formula; symmetry; system; theory; remark; result; experimental value
MgZnSSe; No. 156; -; PET-OMAD-S (machine-learned potential); -; mean atomic volume 22.5 Å^3/atom; -
Hf3ZrTeS4Se3; No. 8; -; PBE+D3(BJ); -; E_form -1.44 eV per atom; -
TiNiSi; F-43m; (110) surface, 9.8 Å film; PBEsol; -; conduction band minimum below the vacuum level 4.15 eV; -
Mg2ZnSi3N6; No. 8; -; PBE+D3(BJ); -; bulk modulus K 165 GPa; -
Ni2SSe; No. 187; -; PBE; without LO-TO splitting; highest phonon wavenumber at q = 0 (without LO–TO splitting) 223 cm-1; -
Si2CGe; P63mc; neutral Si vacancy (3-fold site), 32-atom cell; GFN1-xTB (tight binding); -; density of electronic states g(E) within roughly 0.4 eV on either side of the Fermi level 0.183 states/eV per atom; -
ZnSnAsP; No. 9; -; MACE-MPA-0+D3(BJ) (machine-learned potential); -; bulk modulus K 75 GPa; -
GdLuO3; Pnma; -; RPBE+U; -; net spin moment 1.40 Bohr magnetons per atom; -
Ti2MoIrSi4; No. 6; neutral Ir-on-Mo antisite (Ir_{Mo}), 32-atom cell, from the pure elements; MACE-MPA-0 (machine-learned potential); -; defect formation energy -0.14 eV; -
PdNiGe2; Pmm2; (110) surface, 4.8 Å film; PBE; -; vacuum work function 4.64 eV; -
In2NP; No. 160; (11-20) facet, 3.8 Å film; PBEsol; -; surface energy σ 0.52 J/m²; -
RuIr; No. 12; (1 0 0) facet, 8.8 Å film; PBEsol; -; computed Eg 0.00 eV; -
NiHgAl4; R-3m; -; PBEsol; -; density of electronic states g(E) within roughly 0.2 eV on either side of the Fermi level 0.316 states/eV per atom; -
SnGeSe3S; Pm; -; LDA; -; mean atomic volume 22.4 Å^3/atom; -
Sb4S3Te3; -; two-dimensional structure; PBE+D3; -; "computed width of the largest electronic gap close to EF 0.893 eV; computed occupied-unoccupied gap 0.893 eV"; -
nickel diselenide; No. 205; S at the Se position (S_{Se}), 1 in 16; r²SCAN; doubtful: it includes the strain energy of another functional's geometry; ΔE_sub 0.05 eV; -
CdZn3O4; No. 156; (11-20) facet, 8.4 Å film; PBEsol+D3; -; computed Eg 1.07 eV; CdZn3O4 (alloy, P63mc): band gap = 2.46 eV (film, near-band-edge luminescence)
rock-salt hafnium monocarbide; No. 225; (0 0 1) facet, 7.0 Å film; RPBE; -; vacuum work function 3.53 eV; HfC (Fm-3m): work function = 3.4 eV
Au3CuSn4; No. 10; -; PBEsol; -; "cell parameter a 5.412 Å; unit-cell parameter b 4.311 Å; lattice parameter c 7.375 Å; angle between the a and c axes of the conventional cell 90.47 degrees"; -
AgReO4; I41/a; (001) surface, 5.7 Å film; PBEsol; -; conduction band minimum below the vacuum level 5.12 eV; -
AgAuHg2Te2I2; No. 26; -; PET-OMAD-S (machine-learned potential); -; bulk modulus K 24 GPa; -
BiSbTe3; C2/m; sheet, 2 layers; PBE+D3; -; conduction-band effective mass 0.09 m_e; -
SnS2; I41/amd; Cl substituting for S, 1 in 16; PBE; doubtful; lattice parameter c 10.59 Å; -
Pd2TeSe3; No. 4; two-dimensional structure, 1 layer; HSEsol; -; computed Eg 2.06 eV; -